Crystal	Space group	Case	Theory	Remark	Result	measured
Ba2PbSnSe3S	Pm	on the lattice of Ba2CaSnSe3S	DFT-PBEsol	without LO-TO splitting	highest zone-center phonon 194 cm⁻¹	-
K2YO6I	Fm-3m	-	DFT-r2SCAN	-	lattice constant a 8.226 Å; density 4.654 g/cm³; mean distance to the nearest neighbour 2.121 Å	-
TiCu2Al	Fm-3m, No. 225	+2% biaxial strain in the (110) plane	DFT-r2SCAN	-	volume 13.7 Å³ per atom	unstrained TiCu2Al (Fm-3m): volume 13.66 Å³/atom (diffraction)
HfNi	P4/nmm, No. 129	-	SOGGA	-	formation energy -0.29 eV per atom	HfNi (Cmcm): formation enthalpy -96.7 kJ/mol, or -0.501 eV per atom (by direct synthesis calorimetry)
LuAlTa2O8	Cmmm, No. 65	-	mBEEF	doubtful	electron effective mass 1.38 electron masses	-
KLi4NBr2	R-3m, No. 166	-	DFT-r2SCAN	-	density 2.738 g/cm³; mean distance to the nearest neighbour 2.335 Å; lattice constant a 3.893 Å; lattice constant c 33.36 Å; mean distance from the K site to its 6 nearest neighbours 3.172 Å	-
Ag2HPS4	P1, No. 1	-	sX-LDA	-	computed smallest direct gap 2.622 eV	-
Ta3In	P4/mmm, No. 123	-2.4% biaxial strain in the (100) plane	DFT-HSE06	-	density of states within about 0.2 eV of the Fermi level 0.439 states/eV per atom; mean Fermi velocity 4.078 10⁵ m/s; energy relative to the unstrained cell 15.97 meV/atom; mean in-plane stress, positive in tension -5.781 GPa	-
KHClI	Pm, No. 6	at 8 GPa	PET-OMat-S (machine-learned potential)	-	volume 22.8 Å³ per atom	-
VZr3Ti2N6	P-3m1, No. 164	-	DFT-PBEsol	-	lowest optical phonon at the zone centre (negative if imaginary) 107.6 cm⁻¹	-
1T-TaSe2	P-3m1, No. 164	-	rVV10	-	volume 22.8 Å³ per atom	TaSe2 (P63/mmc): volume 21.67 Å³/atom (diffraction)
KNa4CuO2Se	P4/mmm, No. 123	-	DFT-r2SCAN	-	lattice constant a 4.623 Å; lattice constant c 8.712 Å; density 2.726 g/cm³; mean distance to the nearest neighbour 2.275 Å	-